Task: estimate the OFR2 result for IST (space group #71) (remark: doubtful: it includes the strain energy of another functional's geometry).
Answer: formation enthalpy -0.28 eV atom⁻¹

Q: What does PBEsol+D3(BJ) give for Mg₄PbTeS₂Se₂ (space group #8) (remark: doubtful: it includes the strain energy of another functional's geometry)?
A: The formation enthalpy is -1.11 eV atom⁻¹.

Q: What does PBEsol give for TiZn₆O₈ (space group #225)?
A: The minimum optical phonon frequency ω_min at the Γ point (imaginary modes negative) is 61.08 cm-1, the mean electronic dielectric constant ε_∞ is 5.345, the n_avg (long-wavelength limit, mean over directions) is 2.312 and the signed birefringence (n_ε − n_ω) is 0.000.

Q: What does GLLB-SC give for NaBO2 (space group Cmc21) (-3% uniaxial strain along [010])?
A: The calculated energy band gap is 8.72 eV.

Q: What does GW (G0W0 from r2SCAN) give for HfBaSb₂O₈ (space group #12) (using the BaHfAs₂O₈ cell parameters)?
A: The calculated energy band gap is 4.70 eV.

Q: What does PBEsol give for SrPbWMoO8 (space group I-4) (on the lattice of BaSrWMoO8) (remark: without LO-TO splitting)?
A: The highest phonon wavenumber at q = 0 (without LO–TO splitting) is 899 cm-1.

Q: What does MACE-MPA-0 (machine-learned potential) give for InGa4P2As3 (space group R3m) (+2.4% biaxial strain in the (0001) plane, other dimensions held)?
A: The minimum optical phonon frequency ω_min at the Γ point (imaginary modes negative) is 40.18 cm-1.

Q: What does r²SCAN give for Al₄BP₅ (space group #160)?
A: The formation enthalpy is -0.52 eV atom⁻¹.

Q: What does r²SCAN give for TlLi₂AsBr₆ (space group #148) (remark: without LO-TO splitting)?
A: The highest phonon wavenumber at q = 0 (without LO–TO splitting) is 275 cm-1.

Task: estimate the rev-vdW-DF2 result for Ca₂SCl₂ (space group #166).
Answer: formation enthalpy -2.50 eV atom⁻¹

Task: estimate the PBEsol result for CuYSe₂ (space group #166).
Answer: calculated smallest valence-to-conduction band gap at the same k-point 2.032 eV

Q: What does r2SCAN+SOC give for ThNa₂As₂ (space group #164)?
A: The electron band mass is 0.64 m_e.

Q: What does PBEsol+DMFT give for GaNiTa (space group #107)?
A: The largest screened d-shell local moment in the paramagnetic phase is 0.054 μB, the max. d-shell μ_inst is 1.017 μB and the effective mass enhancement is 1.155.

Task: estimate the PBEsol result for In4BAs5 (space group Imm2).
Answer: B_0 62 GPa

Task: estimate the LDA result for InSiS₃ (space group #162).
Answer: directional harmonic mean hole mass ⟨1/m_h*⟩⁻¹ 1.306 m_e, VRH shear modulus G 19.61 GPa, Hill-averaged Young's modulus 49.82 GPa, C11 126.7 GPa and C12 39.32 GPa

Q: What does HSE06 give for AgCd₃ (space group #65)?
A: The density of states within about 0.2 eV of the Fermi energy is 0.249 states/eV per atom and the mean Fermi velocity ⟨v_F⟩ is 12.28 10⁵ m/s.

Q: What does TASK give for Ga₂In₂S₃Se (space group #156)?
A: The electron band mass is 0.27 m_e.

Q: What does HSE06 give for ZnLi₃ (space group #139) (using the Pd₃Zn cell parameters)?
A: The density of states within about 0.2 eV of the Fermi energy is 0.309 states/eV per atom and the mean Fermi velocity ⟨v_F⟩ is 10.20 10⁵ m/s.

Task: estimate the DD-r2SCANH result for barium tetrafluorostannate (space group #38) (using the BaGeF₄ cell parameters).
Answer: calculated energy band gap 5.63 eV

Q: What does PET-OMat-S (machine-learned potential) give for Ga₂Sc₆N (space group #225) (+1% biaxial strain parallel to (001))?
A: The strain energy is 1.912 meV per atom and the average in-plane normal stress (+ tensile, − compressive) is 1.570 GPa.

Experiment gives unstrained CdS (P63mc) a band gap of 2.4 eV (bulk).
Q: What does r²SCAN give for rock-salt cadmium sulfide (under biaxial strain of +3% in the (111) plane, other dimensions fixed)?
A: The calculated smallest valence-to-conduction band gap at the same k-point is 1.764 eV.

Task: estimate the AM05 result for BiInS₂ (space group #166).
Answer: formation enthalpy -0.44 eV atom⁻¹

Task: estimate the PBEsol result for V5Ga (space group Cmmm).
Answer: formation enthalpy -0.13 eV atom⁻¹

Q: What does PBEsol give for AlCu₂Sr (space group #12)?
A: The frequency of the highest optical mode at Γ in the computed cell is 329.4 cm-1.

Task: estimate the r2SCAN+rVV10 result for Hf2S3Se (space group Pm).
Answer: mean atomic volume 23.1 Å³/atom

Task: estimate the PET-OMAD-S (machine-learned potential) result for AgCa (space group #63) (using the YAg cell parameters).
Answer: minimum optical phonon frequency ω_min at the Γ point (imaginary modes negative) 83.94 cm-1

Q: What does MACE-MPA-0 (machine-learned potential) give for CaLaPd (space group I4mm)?
A: The B_0 is 31 GPa.

Task: estimate the SOGGA result for WTa₄ (space group #166) (uniaxial strain ∥ [112̄0]: -1.5%).
Answer: density of states within about 0.2 eV of the Fermi energy 1.050 states/eV per atom, strain energy 2.444 meV per atom and applied uniaxial stress (σ > 0 for tension) -3.176 GPa

Task: estimate the PBEsol result for Sn₃Mo₄Sc₄Ge (space group #107) (using the Sc₄Nb₄Sn₃Ge cell parameters) (remark: without LO-TO splitting).
Answer: highest phonon wavenumber at q = 0 (without LO–TO splitting) 238 cm-1

Q: What does r²SCAN give for Ca₂AsP₃N₈ (space group #1)?
A: The mean electronic dielectric constant ε_∞ is 4.291 and the n_avg (long-wavelength limit, mean over directions) is 2.072.

As measured, unstrained NbS2 (P63/mmc) has a band gap of 0 eV (a metal, no gap).
Q: What does r²SCAN give for niobium disulfide (space group #166) (under biaxial strain of -1.5% in the (0001) plane, other dimensions fixed)?
A: The calculated energy band gap is 0.00 eV.

In the lab, MgV2O6 (C2/m) shows a volume of 11.28 Å³/atom (diffraction).
Task: estimate the AM05 result for magnesium metavanadate (space group #12).
Answer: mean atomic volume 13.0 Å³/atom